{"compound": "Mg4ZnS5", "space_group": "R3m", "method": "DD-r2SCANH with spin-orbit coupling", "calculated E_gap [eV]": 4.90}
{"compound": "potassium manganese selenide (K2MnSe2)", "space_group": "Ibam", "method": "HSE06", "calculated E_gap [eV]": 3.27}
{"compound": "BaSiN2", "space_group": "Cmce", "method": "HSE06", "calculated E_gap [eV]": 4.12, "measured": "optical gap 4.1 eV (roughly, at an unstated temperature)"}
{"compound": "niobium sulfide (Nb3S2)", "space_group": "I4/mmm", "method": "r2SCAN+rVV10", "calculated E_gap [eV]": 0.00}
{"compound": "MgFeCrO4", "space_group": "Imma", "method": "HSE06", "calculated E_gap [eV]": 2.67}
{"compound": "magnesium zirconium nitride (MgZrN2)", "space_group": "R-3m", "method": "HSE06", "calculated E_gap [eV]": 2.08}
{"compound": "barium bismuth niobium oxide (Ba2BiNbO6)", "space_group": "R-3", "method": "DD-r2SCANH with spin-orbit coupling", "calculated E_gap [eV]": 3.21, "measured": "Ba2BiNbO6 (double perovskite, R-3): band gap 2.8 eV (film, 300 K, UV-vis-NIR absorption)"}
{"compound": "chalcopyrite MgSiAs2", "space_group": "I-42d", "method": "HSE06", "calculated E_gap [eV]": 1.81, "measured": "optical gap 1.83 eV (at an unstated temperature)"}